Calculated properties

monoclinic InSbS(1 0 0) (space group C2/m)
functional: r2SCAN+rVV10
ionization energy: 5.38 eV

orthorhombic Bi2SeS2(1 0 0) (space group Pnma)
functional: r2SCAN+rVV10
ionization energy: 5.62 eV

monoclinic Cd3O2S(0 1 0) (space group Cc)
functional: r2SCAN meta-GGA
ionization energy: 6.24 eV

cesium silver bismuth chloride double perovskite(1 1 1) (space group Fm-3m)
functional: r2SCAN+rVV10
ionization energy: 5.47 eV
experiment: Cs2AgBiCl6 (Fm-3m): ionisation energy 6 eV (film, UPS)

orthorhombic La2Zn2O5(1 0 0) (space group Pnma)
functional: r2SCAN meta-GGA
ionization energy: 4.97 eV

rhombohedral calcium cyanamide (CaCN2) (space group R-3m), (01-12) face
functional: r2SCAN+rVV10
ionization energy: 4.85 eV

tetragonal PdV2O6(1 1 0) (space group P4_2/mnm)
functional: r2SCAN+U+rVV10
ionization energy: 6.48 eV

monoclinic Lu12BiSb3O28(1 0 1) (space group C2/m)
functional: r2SCAN meta-GGA
ionization energy: 6.17 eV